DFT results

| formula | space group | functional | volume [Å³/atom] | observed |
|---|---|---|---|---|
| In4PtPd2Ba | R-3m | DFT (r2SCAN) | 24 | - |
| KH3PO3F | P2_1/c | DFT (r2SCAN) | 12 | volume = 12.70 Å³/atom (diffraction) |
| Sn3MgBa | I4mm | DFT (r2SCAN) | 31 | - |
| C2H12Br4HgN6 | C2/c | r2SCAN+rVV10 | 13 | volume = 13.91 Å³/atom (298 K, diffraction) |
| Zr4Sr3RaO12 | Amm2 | DFT (r2SCAN) | 14 | - |
| Pd7NbSb2 | I4/mmm | DFT (r2SCAN) | 18 | - |
| In4Ag2Ba3 | C2/m | DFT (r2SCAN) | 32 | - |
| C4H6CaN6O8P2 | P2_1/c | r2SCAN+rVV10 | 11 | - |